Simulation summary

HSE06 gives Ba2Ir2RhAuB4 (C222) a mean atomic volume of 18 A^3/atom. HSE06+D3 predicts that hafnium disulphide (R-3m) (uniaxial [0001] strain of -0.5%) has a mean atomic volume of 23 A^3/atom. LDA predicts that AlAsGaN (P3m1) has a mean atomic volume of 16 A^3/atom. PET-OMAD-S (machine-learned potential) gives Ga2AsSb (Pmm2) a mean atomic volume of 25 A^3/atom. PET-OMAD-S (machine-learned potential) predicts that Ir3Nb (R-3m) has a mean atomic volume of 15 A^3/atom. In experiments on Ir3Nb (Pm-3m), the volume is 14.72 Å³/atom (diffraction). HSEsol gives BaO6SrTaTl (F-43m) a mean atomic volume of 14 A^3/atom. PBEsol predicts that AlO3Sr (Pm-3m) has a mean atomic volume of 11 A^3/atom. SevenNet-l3i5 (machine-learned potential) gives Cu2Ti (P6/mmm) a mean atomic volume of 13 A^3/atom. MACE-MPA-0 (machine-learned potential) predicts that AsIrLaO (P4/nmm) has a mean atomic volume of 18 A^3/atom. HSE06 predicts that Rb3BAs2 (C2/c) (at 4.5 GPa) has a mean atomic volume of 29 A^3/atom. When Rb3BAs2 (C2/c) at ambient pressure is measured, the volume is 34.62 Å³/atom (diffraction). SevenNet-l3i5 (machine-learned potential) gives CaCu (R-3m) a mean atomic volume of 27 A^3/atom. SevenNet-0 (machine-learned potential) predicts that F6SrZn2 (P-31m) has a mean atomic volume of 15 A^3/atom. SG4 gives germanium ditelluride (Pbcn) (remark: doubtful: it relaxed to a cell whose proportions differ from the given one's by over 8%) a mean atomic volume of 27 A^3/atom. PET-OMAD-S (machine-learned potential) gives Bi5Ga3In2 (I-4m2) a mean atomic volume of 34 A^3/atom. vdW-DF gives F2NiO2 (P-1) a mean atomic volume of 12 A^3/atom. SOGGA11 gives SrCaAu2Sb2 (Cm) a mean atomic volume of 29 A^3/atom.